First-principles data

We ran BEEF-vdW on the Ta-Nb-Co-Al compound TaNbCo4Al6 [I4/mmm, No. 139] and found that its density of states within about 0.4 eV of the Fermi energy is 0.541 states/eV per atom.
When the strontium hafnium oxide Sr2HfO4 [Pbam, No. 55] is calculated with GGA-PBEsol, the volume per atom is 15 A^3/atom.
When the potassium indium gallium sulfide K2InGaS4 [I-4, No. 82] is calculated with HLE17, the effective mass of electrons is 0.56 m0.
When Ca2AsPS6 [R3, No. 146] (-1% biaxial strain in the (0001) plane) is calculated with rVV10, the strain-induced change in total energy is 1.352 meV/atom and the direction-averaged in-plane stress σip (positive for tension) is -0.896 GPa.
When the tungsten oxide WO3 [P-42_1m, No. 113] (+1.5% biaxial strain in the (001) plane) is calculated with HSE, the volume per atom is 14 A^3/atom. When unstrained WO3 (P21/c) is measured, the volume is 13.24 Å³/atom (diffraction).
We ran PET-OMAD-S (machine-learned potential) on the La-Ag-Zn-In compound La2Ag4ZnIn3 [Amm2, No. 38] and found that its volume per atom is 23 A^3/atom.
We ran GGA-PBEsol on Nb2CrZn [P4/mmm] and found that its bulk elastic modulus is 184 GPa.
We ran ωB97X on the magnesium lead tin sulfide MgPbSn4S6 [P2/m, No. 10] and found that its calculated VBM–CBM gap is 1.7 eV.
We ran HSE on the magnesium vanadium selenide MgV2Se4 [C2/m, No. 12] (remark: doubtful: a missing or small moment may come from starting with too little spin, or none) and found that its calculated VBM–CBM gap is 0.0 eV.
When the Zr-Sn compound Zr2Sn [I4/mcm, No. 140] is calculated with GGA-PBEsol, the electron-phonon resistivity at 300 K is 27 μΩ-cm.
When the Ta-Nb-Rh-Al compound TaNbRh4Al6 [I4/mmm, No. 139] is calculated with HISS, the density of states within about 0.4 eV of the Fermi energy is 0.252 states/eV per atom.
When MgCd5SSe5 [R3, No. 146] is calculated with HSE, the volume per atom is 28 A^3/atom.
When Ge4SSe7 [P3m1, No. 156] is calculated with r2SCAN+rVV10, the formation energy from the elements is -0.2 eV atom⁻¹.
We ran HISS on rhombohedral Bi2Te3 [R-3m, No. 166] (-1.2% uniaxial strain along [1-100]) and found that its calculated VBM–CBM gap is 1.0 eV. Experiment gives unstrained Bi2Te3 (tellurobismuthite, R-3m) a band gap of 0.15 eV.
When the W-Ir-Rh compound W2IrRh [Cmmm, No. 65] is calculated with OFR2, the formation energy from the elements is -0.2 eV atom⁻¹.
When the Ta-Co compound Ta2Co [I4/mcm, No. 140] (-1% biaxial strain in the (110) plane) is calculated with r2SCAN+SOC, the strain-induced change in total energy is 3.079 meV/atom and the direction-averaged in-plane stress σip (positive for tension) is -3.330 GPa.
When the tin telluride SnTe [R3m, No. 160] is calculated with GGA-PBEsol, the maximum zone-centre phonon frequency ω_max of the modelled cell is 84.55 cm^-1.
We ran BLYP on the Ca-Rh-Hg compound Ca2Rh2Hg [Immm, No. 71] (remark: without LO-TO splitting) and found that its highest-frequency Γ mode without LO–TO splitting is 205 cm^-1.
We ran DFT-LDA on SnGeS2Se2 [C2/m] and found that its volume per atom is 22 A^3/atom.
We ran HSE on the gallium telluride Ga2Te5 [I4/m, No. 87] (+2.25% uniaxial strain along [100]) and found that its lattice parameter c is 6.900 Å, its density is 5.517 g/cm3, its average nearest-neighbor distance is 2.700 Å, its minimum first-shell distance around Ga is 2.647 Å, its longest Ga–X distance (X = first-shell neighbor) is 2.650 Å and its mean ε_trans is 0.117 %. Experiment gives unstrained Ga2Te5 (I4/m) a = 7.913, c = 6.848 Å (X-ray diffraction). Experiment gives unstrained Ga2Te5 (tetragonal, I4/m) a density of 5.85 g/cm³ (single crystal, directly measured density).
We ran r2SCAN0 on YZnAsO [R-3m] and found that its calculated minimum direct band gap is 2.413 eV. In experiments on YZnAsO (P4/nmm), the band gap is 1.9 eV (optical).
When Zr2HfS2Se2Te2 [Cm, No. 8] is calculated with rVV10, the minimum optical phonon frequency ω_min at the Γ point (imaginary modes negative) is 47.88 cm^-1.
When the Sc-Ru-Ni compound Sc2RuNi [Fm-3m, No. 225] is calculated with vdW-DF-C09, the volume per atom is 15 A^3/atom.
We ran GGA-PBEsol on the Nb-Ru compound Nb3Ru [Immm, No. 71] and found that its electron-phonon resistivity at 300 K is 10 μΩ-cm.
We ran r²SCAN on GaIn4P2As3 [R3m, No. 160] (remark: without LO-TO splitting) and found that its highest-frequency Γ mode without LO–TO splitting is 331 cm^-1.
When Zn2HgMgTe2Se2 [C2, No. 5] is calculated with HSE, the calculated VBM–CBM gap is 1.8 eV.
When Sc4CS2 [Cmmm] (on the lattice of Y4CS2) is calculated with GGA-PBEsol, the density of states within about 0.2 eV of the Fermi energy is 0.770 states/eV per atom.
When the yttrium tantalum boride YTaB4 [P6/mmm, No. 191] is calculated with MS1, the density of states within about 0.2 eV of the Fermi energy is 0.144 states/eV per atom.
We ran GGA-PBEsol on Ba2GeS4 [Ama2, No. 40] (remark: without LO-TO splitting) and found that its highest-frequency Γ mode without LO–TO splitting is 376 cm^-1.
When HfK2Cl2I4 [C2/m, No. 12] is calculated with r2SCAN+D3(BJ)-ATM, the calculated minimum direct band gap is 2.479 eV.
We ran r²SCAN on Sn11C [P3m1] (remark: without LO-TO splitting) and found that its highest-frequency Γ mode without LO–TO splitting is 514 cm^-1.
We ran r²SCAN on the titanium tantalum antimonide TiTaSb [I4/mmm, No. 139] and found that its volume per atom is 19 A^3/atom.